Computed values

Cd₃Zn₄SSe₆ [Cm] ([010] axis strained uniaxially by -0.75%) was studied in Stillinger-Weber (force field), where its volume per atom equals 24.3 Å³/atom.

Al₈N₄AsP₃ [Cm] ([010] axis strained uniaxially by +2.25%) was studied in r²SCAN, where its volume per atom equals 15.0 Å³/atom.

Sb₄SeTe₅ [Imm2] was studied in r²SCAN, where its volume per atom equals 31.0 Å³/atom.

Within optB88-vdW, MnGa₂ [P4/mmm] is found to have a volume per atom of 16.3 Å³/atom.

RhPd [I4₁/amd] ([001] axis strained uniaxially by +3%) was studied in r²SCAN, where its volume per atom equals 14.5 Å³/atom.

TiFe₂In [P4/mmm] was studied in GGA-PBEsol, where its volume per atom equals 13.5 Å³/atom.

wolfram [Fd-3m] (+1.5% isotropic strain within the (001) plane) was studied in LDA, where its volume per atom equals 16.2 Å³/atom. As measured, unstrained W (Im-3m) has a volume of 15.85 Å³/atom (298 K, diffraction).

Co2Pt2Ni7 [C2/m] was studied in PET-OMat-S (machine-learned potential), where its volume per atom equals 11.8 Å³/atom.

COTe [R3m] (pressurized to 0.5 GPa) was studied in r2SCAN+D3(BJ), where its volume per atom equals 25.6 Å³/atom.

Within MACE-MPA-0 (machine-learned potential), Pd8Se7S [P1] (at 1.5 GPa) is found to have a volume per atom of 20.2 Å³/atom.

Within HSE, TiZnAl [P63/mmc] is found to have a volume per atom of 15.4 Å³/atom.

Within HSE, Cs₃Au₂I [C2/m] (ordered, space group Immm) is found to have a volume per atom of 54.9 Å³/atom.

In₃B₂As₅ [Imm2] (+1.5% isotropic strain within the (100) plane) was studied in GAM, where its volume per atom equals 23.3 Å³/atom.

NbWCo₁₀ [P312] (pressurized to 1.5 GPa) was studied in r²SCAN, where its volume per atom equals 11.5 Å³/atom.

Rh₅Cu₂ [Immm] was studied in HSE12s, where its volume per atom equals 13.1 Å³/atom.

Within r²SCAN, Ba₂Cu₂STeF₂ [P4mm] is found to have a volume per atom of 21.0 Å³/atom.

Within PET-OMAD-S (machine-learned potential), kesterite-type Cu₂ZnGeTe₄ (pressurized to 1.5 GPa) is found to have a volume per atom of 26.1 Å³/atom.

Within r2SCAN+rVV10, SnSiC₂ [R3m] is found to have a volume per atom of 13.5 Å³/atom.

Cr₅Ir [P4/mmm] (-2% isotropic strain within the (100) plane) was studied in GGA-PBEsol, where its volume per atom equals 11.4 Å³/atom.

Within GGA-PBEsol, 4H-ZnS [P63mc] (+0.5% biaxial strain in the (11-20) plane) is found to have a volume per atom of 19.4 Å³/atom. Experiment gives unstrained ZnS (4-layer polytype, P63mc) a volume of 19.81 Å³/atom (diffraction).

Ta3Sn [Pm-3n] (at 2 GPa) was studied in GGA-PBEsol, where its volume per atom equals 18.0 Å³/atom. Experimentally, Ta3Sn (Pm-3n) at ambient pressure has a volume of 18.36 Å³/atom (diffraction).

Within GGA-PBEsol, VRe₈ [I4/mmm] is found to have a volume per atom of 14.5 Å³/atom.

Ba₂LaIrO₆ [C2/m] was studied in GGA-PBEsol, where its volume per atom equals 15.5 Å³/atom.

In₂Al₃PAs₄ [Imm2] was studied in r²SCAN, where its volume per atom equals 24.4 Å³/atom.

Within r²SCAN, Cd₃HgS₂Se₂ [R3m] (-0.8% isotropic strain within the (11-20) plane) is found to have a volume per atom of 27.1 Å³/atom.

Within EAM (force field), fcc metallic silver is found to have a volume per atom of 17.1 Å³/atom. In experiments on it, the volume is 17.05 Å³/atom (293 K, diffraction).

HgCd₃Se₂Te₂ [R3m] (-2% isotropic strain within the (10-10) plane) was studied in Stillinger-Weber (force field), where its volume per atom equals 30.0 Å³/atom.

η-Nb₃Ni₂Si was studied in GGA-PBE, where its volume per atom equals 14.7 Å³/atom.

NbWMoSe6 [Cm] was studied in r2SCAN+D3(BJ), where its volume per atom equals 20.8 Å³/atom.

NaBa₂O₆Cl [Fm-3m] was studied in GGA-PBEsol, where its volume per atom equals 12.8 Å³/atom.

Within r²SCAN, Ca₃PdGa₃Ge₂ [P-62m] (+2% isotropic strain within the (0001) plane) is found to have a volume per atom of 20.9 Å³/atom.

VPd₇ [I4/mmm] (+3% isotropic strain within the (110) plane) was studied in PET-MAD-S 1.6 (machine-learned potential), where its volume per atom equals 15.2 Å³/atom.